Compound & Space group & System & experiment & Theory & Remark & Calculated smallest valence-to-conduction band gap at the same k-point [eV] \\
\hline
Ga$_{2}$S$_{3}$ & Cmc2$_{1}$ & 2D sheet, 1 ML & bulk Ga2S3 (α, monoclinic, Cc): optical gap = 3.44 eV & GLLB-SC & - & 3.400 \\
AgBi$_{2}$FS$_{3}$ & P2$_{1}$/m & (010) facet, 5.9 Å thick film & - & HSEsol+SOC & - & 1.435 \\
In$_{3}$N$_{5}$Sc$_{2}$ & R3m & (11-20) facet, 7.0 Å thick film & - & HISS & - & 2.363 \\
GeIKO$_{6}$ & P312 & (11-20) facet, 7.6 Å thick film & - & HSE06 & - & 2.792 \\
I$_{2}$KTl & R-3m & - & - & HSEsol & - & 3.693 \\
O$_{4}$Sn$_{3}$ & Pbam & - & - & HSE06 & - & 1.555 \\
rhombohedral Bi2Te3 & R-3m & - & smallest direct gap = 0.18 eV & r2SCAN+rVV10 & - & 0.670 \\
CaGeSr & F-43m & - & - & HSE06 & - & 0.922 \\
MgZnO2 & Pmc21 & (010) surface, 16.8 Å film & MgZnO2 (alloy, P63mc): band gap = 4.5 eV (film) & SCAN & - & 2.073 \\
perovskite YGaO3 & Pnma & (001) surface, 10.5 Å film & - & PBEsol & - & 2.798 \\
BrSbSr$_{2}$ & - & (001) surface slab, ~10 Å thick ({100} of the parent cubic lattice), outermost Sb replaced by As & - & GW (G₀W₀@r2SCAN) & - & 2.444 \\
Cl$_{6}$CsHgIn & P312 & (11-20) facet, 6.8 Å thick film & - & HISS & - & 5.390 \\
Sr2SeBr2 & R-3m & sheet, 1 layer & - & HSE06+D3 & - & 4.886 \\
ilmenite-type CaO$_{3}$Sn & - & (11-20) facet, 5.5 Å thick film & - & r²SCAN & - & 2.901 \\
BaMgS$_{2}$ & Pmmn & (010) facet, 12.5 Å thick film & - & HSE06 & - & 3.033 \\
Ba$_{2}$CaF$_{6}$ & Immm & - & - & HISS & - & 9.758 \\
CCaFO$_{3}$Rb & P-6m2 & - & - & PBEsol & - & 4.409 \\
As$_{2}$In$_{6}$N$_{3}$P & P31m & (10-10) facet, 5.8 Å thick film & - & r²SCAN & - & 0.779 \\
As$_{2}$K$_{5}$Rb & P3m1 & - & - & HSEsol & - & 0.674 \\
O$_{3}$Te & R-3c & - & - & HSE06 & - & 3.015 \\
AsScSe & Pnma & (001) facet, 9.0 Å thick film & - & HSE06 & - & 0.798 \\
AuS$_{2}$Tl & P4/mbm & (100) facet, 11.1 Å thick film & - & r²SCAN & - & 0.762 \\
AlAs$_{3}$Ga$_{2}$ & P31m & (10-10) facet, 6.0 Å thick film & - & HSE06 & - & 1.968 \\
Ca$_{2}$HfO$_{4}$ & Pbam & (100) facet, 14.2 Å thick film & - & mTASK & - & 4.792 \\
Ga5As4Sb & I-4 & (100) surface, 9.1 Å film & - & r²SCAN & - & 1.223 \\
BaTiF6 & R-3m & (11-20) surface, 7.4 Å film & - & HSE06 & - & 7.129 \\
Br3 Cs1 Zn1 & C2/m & - & - & HSE12s & - & 5.180 \\
GeSi$_{2}$ & I4$_{1}$/amd & (110) facet, 8.3 Å thick hydrogen-passivated film & - & HSE06 & - & 2.098 \\
alpha-PbO2 & Pbcn & (010) surface, 14.8 Å film & - & GAM & - & 0.253 \\
GaAl3N3As & P3m1 & (11-20) surface, 4.9 Å film & - & HSE06 & - & 1.871 \\
BrHK$_{2}$O & P2$_{1}$/m & (100) facet, 19.0 Å thick film & - & PBEsol & - & 3.412 \\
AgGaTe$_{3}$Zn & Cm & - & - & PBEsol & doubtful: the gap is so narrow that the bands may be crossed or inverted & 0.088 \\